DFT results

crystal; space group; case; theory; theoretical band gap [eV]; expt.
Sn₃TiS₈; R3̄m; -2% (112̄0) biaxial strain; PBEsol0; 1.89; -
Cd2Zn3S3Se2; R3m; +2.4% uniaxial strain along [0001]; r²SCAN; 1.60; -
C₆H₄N₂Se; P2₁/c; pressurized to 1.5 GPa; GW (G0W0 from r²SCAN); 5.36; -
In₅Te₆; C2/m; -; HSE; 0.00; -
TiLa₂N₂Te₂; I4/mmm; -; HSE; 0.47; -
tellurium; P3₁21; [112̄0]–[11̄00] shear strain: +5.4%; GGA-PBEsol; 0.00; unstrained Te (P3221): band gap 0.33 eV
Pt₅V₃; Cmmm; -; GGA-PBEsol; 0.00; -
Sn₂CuAu₇Ag; Cm; -2.25% [100] uniaxial strain; DFT-LDA; 0.00; -